Calculated properties

| compound | space group | case | functional | remark | result | experimental value |
|---|---|---|---|---|---|---|
| NiPdSn<sub>8</sub> | C222, No. 21 | - | SevenNet-l3i5 (machine-learned potential) | - | arithmetic mean of the Voigt and Reuss shear moduli 9.32 GPa; Hill Young's modulus E<sub>H</sub> 26.42 GPa; polycrystalline Poisson's ratio ν (Hill average) 0.417; longitudinal wave speed c<sub>L</sub> in a polycrystal 2.914 km s⁻¹; transverse sound velocity v<sub>t</sub> of the polycrystalline aggregate 1.099 km s⁻¹; Debye characteristic temperature from elastic data 128.7 K | - |
| GaNbCS | R3m, No. 160 | - | PET-OMat-S (machine-learned potential) | - | arithmetic mean of the Voigt and Reuss shear moduli 58.88 GPa; Hill Young's modulus E<sub>H</sub> 147.1 GPa; elastic stiffness c11 259.5 GPa; elastic stiffness c12 66.12 GPa; elastic stiffness c13 28.71 GPa; elastic stiffness c33 153.8 GPa | - |
| Al2AsSb | P3m1 | - | PET-OMat-S+D3(BJ) (machine-learned potential) | - | arithmetic mean of the Voigt and Reuss shear moduli 31.48 GPa; Hill Young's modulus E<sub>H</sub> 80.74 GPa; elastic stiffness c11 106.4 GPa; elastic stiffness c12 44.12 GPa; elastic stiffness c13 32.06 GPa; elastic stiffness c33 128.0 GPa | - |
| TaWMoNi | F-43m, No. 216 | - | EAM (force field) | - | arithmetic mean of the Voigt and Reuss shear moduli 84.04 GPa; Hill Young's modulus E<sub>H</sub> 223.3 GPa; elastic stiffness c11 298.9 GPa; elastic stiffness c12 175.8 GPa; elastic stiffness c44 103.5 GPa; polycrystalline Poisson's ratio ν (Hill average) 0.328 | - |
| GaAlSb<sub>2</sub> | P-4m2, No. 115 | - | PBE | - | arithmetic mean of the Voigt and Reuss shear moduli 29.04 GPa; Hill Young's modulus E<sub>H</sub> 72.31 GPa; elastic stiffness c11 91.05 GPa; elastic stiffness c12 17.42 GPa; elastic stiffness c13 33.43 GPa | - |
| In<sub>2</sub>GaP<sub>3</sub> | P3m1, No. 156 | - | PBEsol | - | arithmetic mean of the Voigt and Reuss shear moduli 36.61 GPa; Hill Young's modulus E<sub>H</sub> 93.65 GPa; elastic stiffness c11 124.0 GPa; elastic stiffness c12 44.86 GPa; elastic stiffness c13 39.32 GPa | - |
| InGa<sub>2</sub>N<sub>3</sub> | I-4m2, No. 119 | - | PBE | - | arithmetic mean of the Voigt and Reuss shear moduli 78.99 GPa; Hill Young's modulus E<sub>H</sub> 201.5 GPa; elastic stiffness c11 279.2 GPa; elastic stiffness c12 49.93 GPa; elastic stiffness c13 118.5 GPa | - |
| 4H-zinc sulfide | - | relaxed from P63mc | PBEsol | - | arithmetic mean of the Voigt and Reuss shear moduli 34.43 GPa; Hill Young's modulus E<sub>H</sub> 90.18 GPa; energy per atom referenced to the R3m structure -0.64 meV atom⁻¹ | ZnS (sphalerite, F-43m): shear modulus = 31.5 GPa (298 K, isotropic average); ZnS (zincblende, F-43m): Young's modulus = 75 GPa |
| Cd<sub>2</sub>SeTe | P3m1, No. 156 | - | PBE | - | arithmetic mean of the Voigt and Reuss shear moduli 13.50 GPa; Hill Young's modulus E<sub>H</sub> 36.34 GPa; elastic stiffness c11 58.37 GPa; elastic stiffness c12 32.10 GPa; elastic stiffness c13 26.54 GPa | - |
| omega-phase titanium | - | - | MEAM (force field) | - | arithmetic mean of the Voigt and Reuss shear moduli 42.46 GPa; Hill Young's modulus E<sub>H</sub> 112.7 GPa; elastic stiffness c11 172.9 GPa; elastic stiffness c12 91.19 GPa; elastic stiffness c13 62.69 GPa; elastic stiffness c33 198.7 GPa | shear modulus = 60 GPa (polycrystal, resonant ultrasound), Young's modulus = 152 GPa (polycrystal, resonant ultrasound), C11 = 178.9 GPa (300 K, measured polycrystal stiffness), C12 = 90.2 GPa (300 K, measured polycrystal stiffness), C13 = 60.8 GPa (300 K, measured polycrystal stiffness), C33 = 228.4 GPa (300 K, measured polycrystal stiffness) |
| Ga<sub>3</sub>PAs<sub>2</sub> | P3m1, No. 156 | with the lattice vectors of In<sub>3</sub>PAs<sub>2</sub> | PBEsol | doubtful | arithmetic mean of the Voigt and Reuss shear moduli 29.98 GPa; Hill Young's modulus E<sub>H</sub> 60.31 GPa; elastic stiffness c11 61.43 GPa; elastic stiffness c12 2.38 GPa; elastic stiffness c13 -2.69 GPa; elastic stiffness c33 66.20 GPa | - |
| Ru<sub>3</sub>Ir<sub>2</sub>Co | C2/m, No. 12 | - | PET-OMat-S (machine-learned potential) | - | arithmetic mean of the Voigt and Reuss shear moduli 184.5 GPa; Hill Young's modulus E<sub>H</sub> 452.2 GPa; polycrystalline Poisson's ratio ν (Hill average) 0.226; longitudinal wave speed c<sub>L</sub> in a polycrystal 5.843 km s⁻¹; transverse sound velocity v<sub>t</sub> of the polycrystalline aggregate 3.478 km s⁻¹; Debye characteristic temperature from elastic data 480.9 K | - |
| CaZnO<sub>2</sub> | R3m, No. 160 | - | MACE-MPA-0 (machine-learned potential) | - | arithmetic mean of the Voigt and Reuss shear moduli 21.04 GPa; Hill Young's modulus E<sub>H</sub> 58.49 GPa; elastic stiffness c11 130.3 GPa; elastic stiffness c12 73.40 GPa; elastic stiffness c13 58.51 GPa; elastic stiffness c33 153.5 GPa | - |
| nickel dioxide | Fd-3m, No. 227 | - | PET-OMat-S+D3(BJ) (machine-learned potential) | - | arithmetic mean of the Voigt and Reuss shear moduli 58.08 GPa; Hill Young's modulus E<sub>H</sub> 144.6 GPa; energy per atom referenced to the R-3m structure -3.77 meV atom⁻¹ | - |
| Cu<sub>2</sub>InAlO<sub>4</sub> | P-3m1, No. 164 | - | SevenNet-0 (machine-learned potential) | - | arithmetic mean of the Voigt and Reuss shear moduli 37.47 GPa; Hill Young's modulus E<sub>H</sub> 103.1 GPa; elastic stiffness c11 164.8 GPa; elastic stiffness c12 84.63 GPa; elastic stiffness c13 107.3 GPa; elastic stiffness c33 451.1 GPa | - |
| Mo2Pd3 | Cmcm | - | EAM (force field) | - | arithmetic mean of the Voigt and Reuss shear moduli 28.25 GPa; Hill Young's modulus E<sub>H</sub> 79.65 GPa; maximum phonon frequency at Γ (simulation cell) 191.2 1/cm; polycrystalline Poisson's ratio ν (Hill average) 0.410; longitudinal wave speed c<sub>L</sub> in a polycrystal 4.189 km s⁻¹; transverse sound velocity v<sub>t</sub> of the polycrystalline aggregate 1.637 km s⁻¹ | - |
| Ta<sub>2</sub>NbC<sub>3</sub> | P-6, No. 174 | - | PET-OMat-S (machine-learned potential) | - | arithmetic mean of the Voigt and Reuss shear moduli 120.4 GPa; Hill Young's modulus E<sub>H</sub> 311.5 GPa; elastic stiffness c11 377.6 GPa; elastic stiffness c12 194.5 GPa; elastic stiffness c13 137.1 GPa; elastic stiffness c33 585.1 GPa | - |
| stishovite (silica) | - | - | PBE | - | arithmetic mean of the Voigt and Reuss shear moduli 203.6 GPa; Hill Young's modulus E<sub>H</sub> 488.5 GPa; elastic stiffness c11 394.9 GPa; elastic stiffness c13 175.4 GPa; elastic stiffness c33 693.7 GPa | shear modulus = 220 GPa (stishovite, 298 K, Voigt-Reuss-Hill average), Young's modulus = 536.2 GPa (single crystal, Hill average of measured single-crystal constants), C11 = 453 GPa (stishovite (rutile structure), 298 K), C13 = 203 GPa (stishovite (rutile structure), 298 K), C33 = 762 GPa (single crystal, Brillouin scattering) |
| LiYS<sub>2</sub> | R-3m, No. 166 | with the lattice vectors of LiScS<sub>2</sub> | PET-OMat-S (machine-learned potential) | - | arithmetic mean of the Voigt and Reuss shear moduli 39.82 GPa; Hill Young's modulus E<sub>H</sub> 102.4 GPa; elastic stiffness c11 156.0 GPa; elastic stiffness c12 61.84 GPa; elastic stiffness c13 45.88 GPa; elastic stiffness c33 111.0 GPa | - |
| HfNb<sub>3</sub>Si<sub>4</sub> | Pm, No. 6 | - | PET-MAD-S 1.6 (machine-learned potential) | - | arithmetic mean of the Voigt and Reuss shear moduli 109.2 GPa; Hill Young's modulus E<sub>H</sub> 272.8 GPa | - |
| silver gallium oxide | R-3m, No. 166 | with the lattice vectors of AgInO<sub>2</sub> | optB88-vdW | - | arithmetic mean of the Voigt and Reuss shear moduli 15.56 GPa; Hill Young's modulus E<sub>H</sub> 41.93 GPa; elastic stiffness c11 56.76 GPa; elastic stiffness c12 42.22 GPa; elastic stiffness c13 11.54 GPa; elastic stiffness c33 196.0 GPa | - |
| Mg<sub>3</sub>ZnSe<sub>4</sub> | Pm-3m, No. 221 | - | PBEsol+D3(BJ) | - | arithmetic mean of the Voigt and Reuss shear moduli 47.79 GPa; Hill Young's modulus E<sub>H</sub> 118.1 GPa; elastic stiffness c11 149.3 GPa; elastic stiffness c12 37.11 GPa; elastic stiffness c44 42.95 GPa; polycrystalline Poisson's ratio ν (Hill average) 0.236 | - |
| fluorite-type tin dioxide | Fm-3m, No. 225 | - | PBE | - | arithmetic mean of the Voigt and Reuss shear moduli 56.39 GPa; Hill Young's modulus E<sub>H</sub> 154.0 GPa; elastic stiffness c11 482.2 GPa; elastic stiffness c12 45.78 GPa; elastic stiffness c44 11.53 GPa; polycrystalline Poisson's ratio ν (Hill average) 0.366 | SnO2 (P42/mnm): shear modulus = 98 GPa (polycrystal, 293 K), Young's modulus = 263 GPa (298 K); SnO2 (rutile, P42/mnm): Poisson's ratio = 0.294 (298 K, Hill average from single-crystal constants, ultrasonic pulse) |
| Co<sub>3</sub>Ag | P-6m2, No. 187 | - | PET-OMat-S (machine-learned potential) | - | arithmetic mean of the Voigt and Reuss shear moduli 55.82 GPa; Hill Young's modulus E<sub>H</sub> 149.1 GPa; elastic stiffness c11 252.6 GPa; elastic stiffness c12 133.8 GPa; elastic stiffness c13 87.01 GPa; elastic stiffness c33 244.2 GPa | - |